DFT results

| Formula | Space group | Functional | Remark | Result | expt. |
|---|---|---|---|---|---|
| Cu2ZrCl6 | C2 | r2SCAN+rVV10 | - | volumetric mass density 3.54 g/cc; E_hull (compound itself excluded from the hull) 8 meV/atom; atomization energy per atom 3.93 eV per atom | - |
| ReAl6 | Cmcm | r2SCAN+rVV10, from the Fermi surface | - | mean free-carrier plasma frequency ωpl 3.21 eV | - |
| orthorhombic InSn8 | Imma, #74 | r2SCAN+rVV10 | - | net magnetic moment μ 0.0 μB per atom | - |
| rhombohedral KSbTe2 | R-3m, #166 | r2SCAN+rVV10 | - | calculated electronic band gap 1.0 eV | - |
| monoclinic Sn3O4 | P21/c, #14 | r2SCAN+rVV10 with independent particles and HSE06's gap, at long wavelengths | - | independent-particle birefringence Δn in the long-wavelength limit 0.115; long-wavelength refractive index (IPA) 2.34 | - |
| hexagonal BaGe2 | P6/mmm, #191 | r2SCAN | - | formation energy from the elements -0.5 eV per atom | - |
| orthorhombic Cs2NaAlSb2 | Ibam, #72 | r2SCAN | without LO-TO splitting | maximum zone-center phonon frequency (no LO-TO splitting) 280 cm⁻¹ | - |
| orthorhombic LuAuAl | Pnma, #62 | r2SCAN | - | volumetric mass density 11.20 g/cc; E_hull (compound itself excluded from the hull) -76 meV/atom; atomization energy per atom 4.62 eV per atom; density of states at the Fermi level 0.46 per eV per atom | - |
| hexagonal ordered Cs0.5Na0.5Hg2 | P6/mmm, #191 | r2SCAN | - | formation energy from the elements -0.3 eV per atom | - |
| rhombohedral RbIO3 | R3m, #160 | r2SCAN+rVV10 | - | atomic volume 18 Å³/atom | RbIO3 (Pm-3m): volume = 18.47 Å³/atom (diffraction) |
| Y3Os8B6 | Fmmm | r2SCAN+rVV10 | - | width of the photon-energy range with indefinite permittivity 0.00 eV; chroma √(a*² + b*²) 11; L* colour parameter 78; CIELAB a* 3; CIELAB yellow-blue coordinate b* 11; lowest of the three principal plasma energies 2.73 eV | - |
| rhombohedral WO3 | R3c, #161 | r2SCAN | - | atomic volume 13 Å³/atom | WO3 (P21/c): volume = 13.24 Å³/atom (diffraction) |
| monoclinic AlBr3 | C2/m, #12 | r2SCAN | - | atomic volume 29 Å³/atom | AlBr3 (P21/c): volume = 33.86 Å³/atom (diffraction) |
| orthorhombic BiSeBr | Pnma, #62 | r2SCAN+rVV10 | - | volumetric mass density 6.73 g/cc; E_hull (compound itself excluded from the hull) 25 meV/atom; atomization energy per atom 2.85 eV per atom | density = 6.94 g/cm³ (298 K, X-ray) |
| Li2BrO2(ClO2) | Cm | r2SCAN+rVV10 | - | lowest optical phonon frequency at Γ 78 cm⁻¹; highest Γ-point phonon frequency including LO–TO splitting 914 cm⁻¹ | - |
| tetragonal SrLa2Sn | P4/mmm, #123 | r2SCAN | - | site magnetic moment (max.) 0.40 μB; magnetisation μ0M 0.12 T; absolute spin polarisation at the Fermi level 27 %; energetic preference for ferromagnetism over the lowest-lying alternative ordering 5 meV per magnetic atom | - |
| K2Te2Se | Immm | r2SCAN+rVV10 with independent particles and HSE06's gap | - | IPA optical dielectric constant 12.32; spread in the absorption edge across light polarizations 1.08 eV; maximum theoretical power conversion efficiency (PCE) of a solar absorber layer 500 nm thick 18.9 %; absorption coefficient at 589 nm 67.01 per μm | - |
| KBi | P21/c | HSE06 | - | calculated lowest direct bandgap 0.88 eV | - |
| orthorhombic LaCuTeSe | Pmmn, #59 | r2SCAN | - | atomic volume 27 Å³/atom | - |
| triclinic Ga2(NH2)Cl4 | P1, #1 | r2SCAN+D4 | - | net magnetic moment μ 0.0 μB per atom | - |
| trigonal ScTa2C3 | P-3m1, #164 | r2SCAN | - | net magnetic moment μ 0.0 μB per atom | - |
| triclinic ThGeP2N6 | P1, #1 | r2SCAN | - | ε∞ 5.81; frequency of the lowest-lying optical mode 95 cm⁻¹; highest Γ-point phonon frequency including LO–TO splitting 1102 cm⁻¹; Reststrahlen band width (Re ε < 0) within 770–1250 cm⁻¹ 12 cm⁻¹ | - |
| tetragonal SrMo2P2 | I4/mmm, #139 | r2SCAN | - | net magnetic moment μ 0.0 μB per atom | - |
| cubic RaBa | Pm-3m, #221 | PBE | - | formation energy from the elements 0.0 eV per atom | - |
| rhombohedral SnSb | R3m, #160 | r2SCAN+rVV10 | - | spectrally averaged (700–1350 nm) volume-normalised absorption of a small nanosphere in water 1.3 μm² per μm³; spectrally averaged (400–700 nm) volume-normalised absorption of a small nanosphere in water 5.1 μm² per μm³ | - |
| cubic Zr6AuBi | Pm-3, #200 | r2SCAN | - | volumetric mass density 9.03 g/cc; E_hull (compound itself excluded from the hull) 18 meV/atom; atomization energy per atom 5.31 eV per atom; density of states at the Fermi level 0.62 per eV per atom | - |
| rhombohedral Hf3Rh4 | R-3, #148 | r2SCAN | - | net magnetic moment μ 0.0 μB per atom | - |
| orthorhombic Ra2Pd2Ag | Immm, #71 | r2SCAN+rVV10 | - | net magnetic moment μ 0.0 μB per atom | - |
| cubic Cs2KScI6 | Fm-3m, #225 | r2SCAN+rVV10, averaged at 300 K | - | avg. mh* 1.51 m_e | - |
| GaGeSe | P-3m1 | r2SCAN+rVV10 | - | electron effective mass 0.11 m_e | - |
| AuCu3-type ScIn3 | Pm-3m | r2SCAN | - | formation energy from the elements -0.4 eV per atom | - |
| KLiSe | P4/nmm | r2SCAN+rVV10 | - | atomic volume 24 Å³/atom | volume = 24.62 Å³/atom (diffraction) |